First-principles data

Task: estimate the DD-r2SCANH result for BeZn3SeS3 in Pmm2.
Answer: computed VBM–CBM gap 4.16 eV

Q: What does DFT (r2SCAN) give for HfCoZn in Cmcm (-0.75% uniaxial strain along [100])?
A: The DOS within ~0.2 eV of E$_{F}$ is 0.486 states/eV per atom, the strain energy per atom is 0.393 meV per atom and the σ (uniaxial, tension positive) is -1.145 GPa.

Task: estimate the SevenNet-l3i5 (machine-learned potential) result for intermetallic HfBi$_{2}$ in P4/nmm, no. 129 (remark: without LO-TO splitting).
Answer: top zone-centre optical mode 103 cm-1

Q: What does HLE16 give for Ga$_{2}$AlBP$_{4}$ in Amm2, no. 38 (-4.5% uniaxial strain along [010], other dimensions held)?
A: The mean electronic dielectric constant ε$_{∞}$ is 8.296 and the mean long-wavelength refractive index is 2.880.

Task: estimate the DFT (r2SCAN) result for Bi$_{2}$O$_{2}$S in Pnnm, no. 58.
Answer: E$_{f}$ -1.05 eV per atom

Task: estimate the DFT (PBEsol) result for RbKAgNbO$_{4}$ in I$\bar{4}$, no. 82 (remark: doubtful).
Answer: direction-averaged hole mass m$_{h}$ (harmonic mean) 2.447 m_0

Q: What does DFT (r2SCAN) give for Ti3Pt2Si in P4/mmm?
A: The E$_{f}$ is -0.84 eV per atom.

Task: estimate the DFT-LDA result for the strontium aluminum iron oxide Sr$_{6}$AlFeO$_{2}$ in Fm$\bar{3}$m, no. 225.
Answer: DOS within ~0.4 eV of E$_{F}$ 1.341 states/eV per atom, max. atomic spin moment m$_{s}$ 0.000 μB, DOS spin polarization near E$_{F}$ -41.25 % and highest zone-center phonon frequency of the computed cell 336.4 cm-1

Task: estimate the DFT (PBEsol) result for Zr$_{2}$NbC$_{2}$N in I4/mmm, no. 139.
Answer: DOS within ~0.2 eV of E$_{F}$ 0.314 states/eV per atom, Hill-averaged shear modulus G$_{H}$ 185.2 GPa, E$_{VRH}$ 450.9 GPa, stiffness matrix element C11 474.5 GPa, stiffness matrix element C12 194.2 GPa and stiffness matrix element C13 111.0 GPa

Q: What does DFT (r2SCAN) give for intermetallic BaCu$_{2}$In in R$\bar{3}$m, no. 166?
A: The crystal density is 6.259 g/cm³, the average distance from each atom to its closest neighbor is 2.766 Å, the a-axis length is 4.514 Å, the lattice constant c is 17.11 Å and the average nearest-neighbor distance at the 10-coordinate Cu site is 3.001 Å.

Q: What does PBE0+SOC give for the rubidium magnesium thallium fluoride RbMgTlF$_{4}$ in I4mm, no. 107 (+2.4% biaxial strain in the (001) plane)?
A: The computed smallest valence-to-conduction band gap at the same k-point is 5.962 eV.

Q: What does hybrid DFT (HSE06) give for Nb$_{2}$W$_{2}$CN$_{3}$ in Pm, no. 6 (remark: doubtful: it includes the strain energy of another functional's geometry)?
A: The E$_{f}$ is -0.70 eV per atom.

Q: What does PET-MAD-S 1.6 (machine-learned potential) give for CdPb3S3Se in R3m?
A: The softest optical mode frequency at q = 0 (negative if unstable) is 36.54 cm-1.

Q: What does SCC-DFTB (tight binding) give for Si in C2/m, no. 12 (+1.5% biaxial strain in the (001) plane)?
A: The cell volume per atom is 21.6 Å³ per atom.
Experiment gives unstrained Si (Fd-3m) a volume of 20.02 Å³/atom (diffraction).

Q: What does DFT (PBEsol) give for PdNiB2 in Pmn21?
A: The softest optical mode frequency at q = 0 (negative if unstable) is 124.0 cm-1, the λ$_{e}$-ph is 0.461 and the electron mean free path at 300 K is 4.865 nm.

Q: What does hybrid DFT (HSE06) give for AgCuGa4 in P4/mmm?
A: The DOS within ~0.2 eV of E$_{F}$ is 0.253 states/eV per atom.